Simulation summary

[vdW-DF2] rock-salt yttrium monosulfide (Fm-3m, No. 225): bulk modulus B = 83 GPa [lab value: bulk modulus 96.95 GPa (single crystal, from ultrasonic single-crystal elastic constants)]
[DFT-r2SCAN] calcium fluoride phosphate (P6_3/m, No. 176): bulk modulus B = 95 GPa [lab value: bulk modulus 98 GPa (fluorapatite)]
[PBE, Reuss's bound, as under hydrostatic pressure] monoclinic zinc tungstate: bulk modulus B = 122 GPa [lab value: bulk modulus 145 GPa (wolframite, powder, high-pressure x-ray diffraction)]
[SCAN] chalcopyrite copper gallium telluride (I-42d, No. 122): bulk modulus B = 54 GPa [lab value: bulk modulus 51.5 GPa (from speeds of sound)]